Simulation summary

## TlMnO(OH)3 [C2]
r²SCAN+U+rVV10 results
net moment: 0.00 μB/atom

## Zn2Ru2O7 [P-31m]
r²SCAN results
net moment: 0.00 μB/atom

## Na2AgSb [Cmcm]
r²SCAN+rVV10 results
net moment: 0.00 μB/atom

## Ca2CrSbO6 [P-31c]
r²SCAN+U results
net moment: 0.00 μB/atom
measured: Ca2CrSbO6 (P21/c): saturation moment per atom = 0.236 μB (powder, 5 K, magnetometry)

## AuPTe [P212121]
r²SCAN+D4 results
net moment: 0.00 μB/atom

## potassium plumbate [Cmc21]
r²SCAN results
net moment: 0.00 μB/atom

## Th6IrZn2 [I4/m]
PBE results
net moment: 0.00 μB/atom

## Na2Cr2O7 [P-31m]
PBE results
net moment: 0.00 μB/atom

## Li8SnAs [P6/mmm]
PBE results
net moment: 0.00 μB/atom

## HfHg [Pm-3m]
r²SCAN results
net moment: 0.00 μB/atom

## ZnCo2O3 [Cmc21]
r²SCAN+U results
net moment: 0.00 μB/atom

## LaCo2Ga [Pmma]
PBE results
net moment: 0.46 μB/atom

## MnPtF6 [R-3]
r²SCAN+U+rVV10 results
net moment: 0.00 μB/atom

## B2 rubidium bromide
r²SCAN0 results
net moment: 0.00 μB/atom

## Cs2FeInF6 [Fm-3m]
r²SCAN+U results
net moment: 0.00 μB/atom

## PbFCl-type calcium fluorobromide
rev-vdW-DF2 results
net moment: 0.00 μB/atom